Simulation summary

Q: What does HSE06@PBE give for the (010) facet of SiO$_{2}$ (silicon(IV) oxide) in #9 (13.2 Å film)?
A: The calculated minimum direct energy gap is 3.455 eV.
As measured, bulk SiO2 (P42/mnm) has an optical gap of 8.75 eV (single crystal, 290 K, optical absorption threshold).

Task: estimate the HSE06 result for the (110) facet of periclase (magnesium monoxide) (10.5 Å film).
Answer: calculated minimum direct energy gap 3.426 eV
In experiments on bulk MgO (Fm-3m), the band gap is 7.8 eV (direct).

Task: estimate the HSE06@PBE result for the (100) facet of Li$_{2}$CaGeO$_{4}$ (lithium calcium germanate) in #121 (5.1 Å film).
Answer: calculated minimum direct energy gap 5.171 eV

Q: What does LDA give for Bi$_{2}$GeTe$_{4}$ in #166?
A: The calculated minimum direct energy gap is 0.473 eV.
Experimentally, it has a band gap of 0.2 eV.

Task: estimate the HSE06@PBE result for a sheet of HfPtS4 in P2/m (1 layer) (remark: doubtful: the cell's symmetry or starting geometry may have kept it from a lower structure).
Answer: calculated minimum direct energy gap 2.033 eV

Task: estimate the rev-vdW-DF2 result for a sheet of GeI$_{2}$ (germanium(II) iodide) in #166 (2 layers).
Answer: calculated minimum direct energy gap 2.217 eV
Experimentally, bulk GeI2 (P-3m1) has a band gap of 2.59 eV (optical measurement).

Task: estimate the HSE06@PBE result for the (110) facet of hawleyite (cadmium(II) sulfide) (10.3 Å film).
Answer: calculated minimum direct energy gap 2.423 eV
Experimentally, bulk CdS (zincblende, F-43m) has a band gap of 2.4 eV (300 K, direct).

Q: What does r2SCAN give for AlO$_{4}$ScZn(11$\bar{2}$0) surface in #160 (8.0 Å film)?
A: The calculated minimum direct energy gap is 3.741 eV.

Q: What does HSE06@PBE give for a sheet of orthorhombic germanium(II) sulfide in #62 (4 layers)?
A: The calculated minimum direct energy gap is 1.937 eV.
Experiment gives bulk GeS (Pnma) a smallest direct gap of 1.6 eV (single crystal, room-temperature absorption).

Q: What does LDA give for the (110) facet of Ga$_{2}$S$_{3}$ (digallium trisulfide) in #44 (13.7 Å film)?
A: The calculated minimum direct energy gap is 2.305 eV.
When bulk Ga2S3 (Cc) is measured, the band gap is 3.2 eV.

Task: estimate the PBE0@PBE result for Sb$_{2}$Se$_{2}$Te in #160 (remark: doubtful: the step to a band edge, which was taken from another method's bands, may not hold here).
Answer: calculated minimum direct energy gap 0.658 eV

Q: What does HSE06 give for AsB$_{2}$Sb(11$\bar{2}$0) surface in #160 (8.9 Å film)?
A: The calculated minimum direct energy gap is 1.281 eV.

Q: What does r2SCAN give for Cd$_{3}$S$_{3}$Se$_{2}$Zn$_{2}$(11$\bar{2}$0) surface in #160 (6.1 Å film)?
A: The calculated minimum direct energy gap is 2.211 eV.

Task: estimate the PBE0@PBE result for PS$_{3}$Sn in #148.
Answer: calculated minimum direct energy gap 2.994 eV

Q: What does optB88-vdW give for 3R-MoSSe in #160?
A: The calculated minimum direct energy gap is 1.573 eV.

Task: estimate the GLLB-SC result for CdMgTe$_{3}$Zn in #156.
Answer: calculated minimum direct energy gap 1.764 eV